Simulation summary

With PBE, we obtain for a slab model of the (110) surface of gold (Au) (approx. thickness 13 Å, Ag instead of the outermost Au) an E_vac − E_F of 4.23 eV.
Experiment gives AlN (F-43m) a smallest direct gap of 5.93 eV (film, spectroscopic ellipsometry). Calculations on rock-salt aluminum nitride with HSE06@PBE yield a calculated direct gap E_g,dir of 7.247 eV.
Calculations on Br_{Se} in SiSeS (Pban) (substituted fraction x = 1/16) with PBE+D3 (remark: doubtful: it includes the strain energy of another functional's geometry) yield an energy of substitution of 0.72 eV.
With AM05, we obtain for L12 LaPb3 (Pm-3m) a D(E) averaged from about 0.4 eV below to about 0.4 eV above E_F of 0.613 states/eV per atom.